Computed values

MoNi3Ge2Si2 in Amm2, #38; rMS-RPBEl; DOS within ~0.2 eV of EF: 0.565 states/eV per atom
MnCo3 in P63/mmc, #194, -2% (0001) biaxial strain; r2SCAN-L; magnetic moment per atom: 0.7 μ_B/atom; vs experiment: unstrained Co0.75Mn0.25 (alloy, Fm-3m): saturation moment per atom 0.5 μB (magnetisation)
Sr4Al2C in I41/amd; MS-PBEl; DOS within ~0.4 eV of EF: 0.867 states/eV per atom
Si5Ge6C in P3m1, #156, [0001] axis strained uniaxially by +0.75%; PET-OMat-S (machine-learned potential); volume: 21 Å³/atom
Pb3S2Te in P-3m1, #164, ordered, space group P-3m1, 17% unlike pairs; TPSS (remark: doubtful: it includes the strain energy of another functional's geometry); heat of formation: -0.5 eV per atom
ZrTaSi in P-62m, #189; GGA-PBEsol; heat of formation: -0.7 eV per atom
C6H6B2F2O4 in P-1; HSE06+D3; average electron effective mass: 1.41 m₀
CuSn2As3 in Cc, #9, shear strain of +4.5% between the [100] and [010] directions; HSE (remark: doubtful: the k-points may have missed a band edge, or a crossing of bands); computed lowest direct band-gap energy E_dir: 0.201 eV
NaHgTe in C2/m, #12; PET-MAD-S 1.6 (machine-learned potential) (remark: doubtful: it relaxed to a cell whose proportions differ from the given one's by over 8%); B0: 11 GPa
cubic SrVO3 in Pm-3m, #221; HSE; heat of formation: -2.8 eV per atom
Ga4N2PAs in Pmm2; rev-vdW-DF2; DOS within ~0.2 eV of EF: 0.104 states/eV per atom
V4CuTe8 in F-43m, #216; HSE03; magnetic moment per atom: 0.5 μ_B/atom
CdFe2O4 in Imma; r2SCAN+rVV10; computed lowest direct band-gap energy E_dir: 0.830 eV; vs experiment: CdFe2O4 (alloy, Fd-3m): smallest direct gap 2.1 eV (film, 130 nm, optical absorption)
CaPt2As in I-42d, #122; HSEsol+SOC; computed VBM–CBM gap: 0.0 eV
Kr in Fm-3m; rVV10; volume: 43 Å³/atom
PbH4 in C2/c, at 1 GPa; GW (G₀W₀@r2SCAN); computed lowest direct band-gap energy E_dir: 6.310 eV
PbHgZnSe3 in P3m1, #156; PET-OMat-S (machine-learned potential); elastic stiffness coefficient c11: 44.28 GPa; elastic stiffness coefficient c12: 33.74 GPa; elastic stiffness coefficient c13: 26.16 GPa; elastic stiffness coefficient c33: 58.89 GPa; elastic stiffness coefficient c44: -17.97 GPa
CuGe4Se3Te2 in I4mm; MACE-MPA-0 (machine-learned potential) (remark: without LO-TO splitting); ω_max(Γ): 200 cm⁻¹
C7H10O5 in P21, #4, external pressure of 0.5 GPa; HSE06+D3(BJ); computed VBM–CBM gap: 6.2 eV
FeNi2Pd2Cu3 in P4mm, #99; PET-OMat-S (machine-learned potential); elastic stiffness coefficient c44: 101.8 GPa; ν (Hill average): 0.348; polycrystalline P-wave velocity: 4.904 km s⁻¹; isotropic aggregate VS: 2.367 km s⁻¹; Debye temperature (elastic): 341.3 K
Ga5As2Sb3 in I-4m2, #119, [110] axis strained uniaxially by +2.4%; HSE; computed VBM–CBM gap: 0.6 eV
CsInZnF6 in P312, #149; PET-MAD-S 1.6+D3(BJ) (machine-learned potential) (remark: without LO-TO splitting); ω_max(Γ): 482 cm⁻¹
Sn3Si6C in Imm2, #44; mBEEF (remark: doubtful: it includes the strain energy of another functional's geometry); heat of formation: 0.4 eV per atom
Y2MgAl in P4/mmm; GGA-PBEsol; Debye temperature (elastic): 330.3 K
rock-salt TlCl in Fm-3m, #225, +1% (110) biaxial strain; GGA-PBEsol; static dielectric constant ε0: 21; vs experiment: unstrained TlCl (cubic, Pm-3m): static permittivity 31.9 (at 2 MHz)
KNaLiAu3P2 in R3m, #160; SOGGA11-X; computed lowest direct band-gap energy E_dir: 2.434 eV; optical transition energy (median): 4.464 eV
TaMoAuAl5 in Pmm2, #25, -0.5% (100) biaxial strain; PBEsol+DMFT; maximum long-time d-shell magnetic moment in the paramagnetic phase: 0.098 μB; largest instantaneous d-shell magnetic moment: 1.699 μB; ratio of the quasiparticle effective mass to the band mass: 1.040
AsF3 in Ama2, #40; rev-vdW-DF2; E_onset (α = 10 μm⁻¹): 5.517 eV; reflectance R at λ = 589 nm: 6.385 %; refractive index at 589 nm: 1.676; k at 589 nm: 0.000; refractive index at 193 nm: 1.524; k at 193 nm: 0.969
AsCl3 in P21/c, at 8 GPa; GW (G₀W₀@r2SCAN); computed VBM–CBM gap: 4.2 eV
BiN2F5 in Immm, #71, keeping the SbN2F5 lattice; HSE06+D3; computed VBM–CBM gap: 4.6 eV
chalcopyrite LiInTe2; MACE-MPA-0+D3(BJ) (machine-learned potential); volume: 32 Å³/atom
NbPd3Ge2 in P63/mmc, on the lattice of NbNi3Ge2; r²SCAN; average distance from each atom to its closest neighbor: 2.434 angstrom; mean distance between the Pd site and its first-shell neighbors: 2.645 angstrom